Simulation summary

formula, symmetry, system, theory, remark, V/N [Å3/atom], experiment
Ag₂HgSnSTe₃, "Cm, monoclinic", "(010) biaxial strain, ε = -1.6%", r2SCAN, -, 30.8, -
V3Te, I-42m, -, PET-OMAD-S (machine-learned potential), -, 15.3, -
BaTl2O4, Cmcm, +1% uniaxial strain along [001], r2SCAN, -, 15.8, -
TiPdAu, "I4mm, tetragonal", -2% [110] uniaxial strain, SOGGA, -, 15.3, -
BaPtSi₃, "I4mm, tetragonal", -, PET-OMAD-S (machine-learned potential), -, 19.2, -
ditungsten trinitride, "P6₃/mmc, hexagonal", +3.6% [0001] uniaxial strain, optB86b-vdW, -, 11.7, -
Ba₂FeF₆, "I4/mmm, tetragonal", -, MACE-MPA-0 (machine-learned potential), doubtful: it relaxed to a cell whose proportions differ from the given one's by over 8%, 16.6, -
C₁₄H₁₀N₄O₄, "P1̄, triclinic", -, rVV10, -, 10.2, "volume = 10.53 Å³/atom (298 K, diffraction)"
Ti₈Ge, "I4/mmm, tetragonal", -1% [110] uniaxial strain, MACE-MPA-0 (machine-learned potential), doubtful: it relaxed to a cell whose proportions differ from the given one's by over 8%, 16.6, -
In₃AlP₂Sb₂, "P3m1, trigonal", "(101̄0) biaxial strain, ε = -0.5%", r2SCAN, -, 28.7, -
SrTa₄O₁₁, "P6₃22, hexagonal", -, PET-OMat-S (machine-learned potential), -, 13.5, "volume = 13.05 Å³/atom (295 K, diffraction)"
L12 Pt₃Sn, -, -2% [111] uniaxial strain, vdW-DF-cx, -, 16.3, unstrained Pt3Sn (Pm-3m): volume = 16.00 Å³/atom (diffraction)
IrCu₄Ag, "P3m1, trigonal", +3% [112̄0] uniaxial strain, BEEF-vdW, -, 14.0, -
AgC4N3, Ima2, -, rev-vdW-DF2, -, 15.3, -
MnPd₅Si, "P4/mmm, tetragonal", -, MACE-MPA-0 (machine-learned potential), -, 15.4, -
gallium mononitride, "R3m, rhombohedral", -, r2SCAN, -, 11.4, GaN (P63mc): volume = 11.52 Å³/atom (diffraction)